Simulation summary

Crystal, Symmetry, Case, measured, Theory, Remark, Result
In6ScY, "P4/mmm, #123", -, -, HSE12s, -, DOS within ~0.2 eV of EF 0.395 states/eV per atom
Hf2PdSi4Ta, "Pmm2, #25", -, -, GGA-PBEsol, -, formation energy per atom -0.4 eV/atom
GeN2V3, "P63/mmc, #194", -, -, MACE-MPA-0 (machine-learned potential), without LO-TO splitting, top zone-centre optical mode 315 cm⁻¹
Hf2ReS5Te, "Cm, #8", -, -, r²SCAN+D3(BJ), -, volume per atom 21 Å³ per atom
H6NaPrRu, "P4/nmm, #129", -, -, GGA-PBEsol, -, reflectivity R(λ = 589 nm) 19.51 %; optical constant n at 589 nm 2.519; imaginary part of the refractive index at 589 nm 0.369; optical constant n at 193 nm 2.114; imaginary part of the refractive index at 193 nm 1.264
CdCs2Se3SnTe, "Cmc21, #36", -, -, r²SCAN, -, harmonic average of the effective mass of holes over crystal directions 0.667 mₑ; ΔE relative to the Cm configuration -4.432 meV per atom
Li3MgV2Pd18, I4mm, -, -, GGA-PBEsol, -, volume per atom 14 Å³ per atom
CdGeTe, P3m1, -, -, r²SCAN+rVV10, -, ρ 6.804 g/cc; nearest-neighbor distance averaged over all atoms 2.877 Å; cell parameter a 4.037 Å; lattice constant c 5.407 Å; mean Cd-site bond distance (CN = 6) 2.989 Å
AuInNiPd, "Pmmm, #47", -, -, r²SCAN, -, formation energy per atom -0.3 eV/atom
MoNbS4, -, two-dimensional crystal, -, r²SCAN, -, cell parameter a 3.278 Å; length of lattice vector b 5.689 Å; nearest-neighbor distance averaged over all atoms 2.425 Å; vertical distance between the top and bottom atoms 3.106 Å; distance from sulfur to the closest atom in its first coordination shell 2.417 Å; longest center-to-vertex distance in the S coordination polyhedron 2.476 Å
MnFe3PdNi5, Pmm2, -, -, GGA-PBEsol, -, volume per atom 11 Å³ per atom
CoNi4PtW6, "Amm2, #38", "-4.5% biaxial strain in the (100) plane, other dimensions held", -, r²SCAN, -, nearest-neighbor distance averaged over all atoms 2.515 Å; distance from platinum to the closest atom in its first coordination shell 2.532 Å; longest center-to-vertex distance in the Pt coordination polyhedron 2.688 Å
Ir2LiNaO6, "R3, #146", -, -, MACE-MPA-0 (machine-learned potential), -, elastic stiffness constant C44 81.92 GPa; VRH Poisson's ratio 0.334; longitudinal acoustic velocity (polycrystalline average) 5.409 km s⁻¹; vt (polycrystal) 2.703 km s⁻¹; θD^el 410.2 K
CdO6PbTe, "P312, #149", -, -, PET-OMat-S (machine-learned potential), -, elastic stiffness constant C44 42.60 GPa; VRH Poisson's ratio 0.296; longitudinal acoustic velocity (polycrystalline average) 4.584 km s⁻¹; vt (polycrystal) 2.467 km s⁻¹; θD^el 342.7 K
NbO4Sc, "Cmmm, #65", +1.6% uniaxial strain along [100], -, GGA-PBEsol, -, softest optical mode frequency at q = 0 (negative if unstable) -85.58 cm⁻¹; ε∞ (isotropic average) 5.851; n∞ (orientational average) 2.419
La3LuMg4, "P4/mmm, #123", +0.75% biaxial strain in the (001) plane, -, r²SCAN+D4, -, theoretical bandgap energy 0.0 eV
Al2Cu2Nb2NiPt, "P-4m2, #115", -, -, rVV10, -, volume per atom 15 Å³ per atom
OSi2Ti3, "C2/m, #12", -, -, HSE06, -, theoretical bandgap energy 0.0 eV
AlLaO3, "R-3c, #167", on the lattice of LaCrO3, "unstrained AlLaO3 (R-3c): band gap 5.6 eV (single crystal, optical measurement)", GGA-PBEsol, -, theoretical minimum direct band gap 4.028 eV
Ca2In9La, "I4/mmm, #139", I4/mmm order with 67% unlike pairs, -, MACE-MPA-0 (machine-learned potential), -, bulk elastic modulus 35 GPa
CoH5Sr2, "I4mm, #107", -, -, mTASK, -, harmonic average of the effective mass of holes over crystal directions 1.630 mₑ
VWGe4, C2/m, -2.4% biaxial strain in the (100) plane, -, r²SCAN, -, DOS within ~0.2 eV of EF 0.340 states/eV per atom; energy difference ΔE with respect to the unstrained lattice 21.50 meV per atom; avg. in-plane stress (+ = tension) -9.833 GPa
Ce2ClNO, "P3m1, #156", -, -, SevenNet-l3i5 (machine-learned potential), -, formation energy per atom -2.4 eV/atom
Sb4Y2Zn, "P-4m2, #115", -, -, PET-MAD-S 1.6 (machine-learned potential), -, formation energy per atom -0.8 eV/atom
K4AuI2Cl, P-1, -, -, PET-MAD-S 1.6 (machine-learned potential), -, bulk elastic modulus 13 GPa
O3SrTa, "I4/mcm, #140", -, -, SevenNet-0 (machine-learned potential), -, formation energy per atom -2.9 eV/atom
B4Cr2InV, "Pmmm, #47", -, -, GGA-PBEsol, without LO-TO splitting, top zone-centre optical mode 918 cm⁻¹
LaRuSi2, "Cmcm, #63", -, -, GGA-PBEsol, -, volume per atom 19 Å³ per atom
NbSe3TeZr, "Pm, #6", -3% biaxial strain in the (001) plane, -, HSE12s, -, DOS within ~0.4 eV of EF 0.389 states/eV per atom
In4GaB2As7, Imm2, -, -, GGA-PBEsol, -, formation energy per atom 0.0 eV/atom
Sc3Cu2Zn, P4/mmm, -, -, GGA-PBEsol, -, bulk elastic modulus 93 GPa
C22H32S4, "P-1, #2", -, -, r²SCAN+D3(BJ), -, theoretical bandgap energy 1.8 eV